DFT results

With G0W0 with the Bethe-Salpeter equation (from r2SCAN), we obtain for Sc4(SO3)(SO4)5 in P1 a calculated optical band gap (G0W0-BSE) of 5.89 eV, a lowest direct exciton energy (G0W0+BSE) of 5.89 eV and a calculated electron–hole binding energy counted in the optical gap E_opt of 1.58 eV.
Calculations on NiHgRb2Cl6 in P-3m1, trigonal with r2SCAN+rVV10 yield a maximum local magnetic moment of 1.60 μ_B, a magnetization of 0.00 T and a ferromagnetic stabilization energy relative to the lowest competing magnetic order of -4 meV per magnetic atom.
Calculations on TaCsSe3 in P63mc, hexagonal with DFT (r2SCAN) yield a ΔHf of -1.18 eV per atom.
With DFT (r2SCAN), we obtain for Fe3LiK2Se4 in C2/c, monoclinic a ΔHf of -0.87 eV per atom.
With hybrid DFT (HSE06), we obtain for CuAu-I ordered InGaAs2 in P-4m2 a calculated electronic band gap of 0.63 eV. As measured, Ga0.5In0.5As (alloy) has a band gap of 0.8 eV (polycrystal, 100 K, direct, n = 5e16 to 2.5e18 cm-3, photoconductivity).
Calculations on Co3U2Si5 in Ibam, orthorhombic with DFT (r2SCAN) yield a net spin moment of 0.00 Bohr magnetons per atom.
Calculations on Re8Cu3Li5O32 in P3, trigonal with DFT (r2SCAN) yield a ΔHf of -1.75 eV per atom.
Calculations on ZrRe2Si6 in I4/mmm with DFT (r2SCAN) yield a ΔHf of -0.30 eV per atom.
With r2SCAN+rVV10, we obtain for cerussite (PbCO3) a density ρ of 6.73 g cm⁻³, an E_compound − E_competing phases of -84 meV/atom and a cohesive energy of 5.40 eV per atom. When it is measured, the density is 6.55 g/cm³ (cerussite) and the cohesive energy is 2358.3 kJ/mol (298.15 K, atomisation enthalpy at 298 K).
With DFT (r2SCAN), we obtain for ScCd2CuTe4 in R3m, rhombohedral an average volume per atom of 30.4 Å³ per atom.
Calculations on RbLiF2 in C2/c with DFT-PBE yield an average volume per atom of 16.6 Å³ per atom. In the lab, RbLiF2 (C2/c) shows a volume of 15.92 Å³/atom (diffraction).
Calculations on In2Mg2Se5 in P-3m1, trigonal with hybrid DFT (HSE06) yield a calculated electronic band gap of 1.45 eV.
With DFT (r2SCAN), we obtain for Pt6CaB3 in P-6m2, hexagonal a ΔHf of -0.55 eV per atom.
With optB86b-vdW, we obtain for hexagonal GeSb4Te7 an average volume per atom of 31.6 Å³ per atom.
Calculations on Be5Ni3Mn4 in P-6m2, hexagonal with DFT (r2SCAN) yield a maximum local magnetic moment of 3.62 μ_B, a magnetization of 0.00 T, a magnitude of the spin polarization at the Fermi level of 0.0 % and a ferromagnetic stabilization energy relative to the lowest competing magnetic order of -93 meV per magnetic atom.
Calculations on TaPbO4 in C2/c, monoclinic with r2SCAN+rVV10 yield a calculated minimum direct band gap of 2.67 eV.
Calculations on NbBaNa3O5 in C2/m, monoclinic with r2SCAN+rVV10 yield a net spin moment of 0.00 Bohr magnetons per atom.
Calculations on Cu2BaH in P3m1, trigonal with DFT (r2SCAN) yield an average volume per atom of 19.5 Å³ per atom.
With DFT (r2SCAN), we obtain for Mn3Sc2Ge in Ama2, orthorhombic a ΔHf of -0.37 eV per atom.
Calculations on FeMn4Sb4As in C2/c, monoclinic with DFT (r2SCAN) yield a net spin moment of 1.73 Bohr magnetons per atom.
With hybrid DFT (HSE06), we obtain for Ba2TmPaO6 in Fm-3m (remark: 4f levels left out) a calculated minimum direct band gap of 5.88 eV.
With hybrid DFT (HSE06), we obtain for SnTiOs2 in Fm-3m, cubic a calculated electronic band gap of 0.70 eV.
Calculations on InEuGeH in P3m1, trigonal with DFT (r2SCAN) yield a density ρ of 6.80 g cm⁻³, an E_compound − E_competing phases of 26 meV/atom, a cohesive energy of 3.19 eV per atom and a DOS at EF of 0.03 per eV per atom.
With DFT (r2SCAN), we obtain for Mn3Ca2Sb2O12 in P312, trigonal a density ρ of 4.90 g cm⁻³ and a cohesive energy of 4.96 eV per atom.
Calculations on Fe2PbF6 in C2/c, monoclinic with PBE+U (remark: the magnetic order is undecided) yield a net spin moment of 0.00 Bohr magnetons per atom.
Calculations on MoNaO3 in Pm-3m, cubic with DFT-PBE yield a density ρ of 4.69 g cm⁻³, an E_compound − E_competing phases of 17 meV/atom, a cohesive energy of 5.37 eV per atom and a DOS at EF of 0.22 per eV per atom.
Calculations on Mn2TaAs2F3 in Cm with hybrid DFT (HSE06) yield a calculated minimum direct band gap of 0.87 eV.
With hybrid DFT (HSE06), we obtain for RuAt2 in Fd-3m a calculated electronic band gap of 1.85 eV.
Calculations on SrPtSn in Pnma with DFT-PBE yield a density ρ of 8.91 g cm⁻³, an E_compound − E_competing phases of -99 meV/atom, a cohesive energy of 4.29 eV per atom and a DOS at EF of 0.419 per eV per atom.
Calculations on KLu2AuO4 in P-3m1 with r2SCAN+rVV10 yield a density ρ of 8.88 g cm⁻³, an E_compound − E_competing phases of 58 meV/atom and a cohesive energy of 5.92 eV per atom.
With r2SCAN0, we obtain for SrF2 in P-62m, hexagonal a ΔHf of -4.28 eV per atom. When SrF2 (Fm-3m) is measured, the formation enthalpy is -1216.3 kJ/mol, or -4.202 eV/atom (298 K).
With DFT (r2SCAN), we obtain for Ca3NF3 in Pm-3m, cubic a density ρ of 2.91 g cm⁻³, an E_compound − E_competing phases of 33 meV/atom and a cohesive energy of 5.03 eV per atom.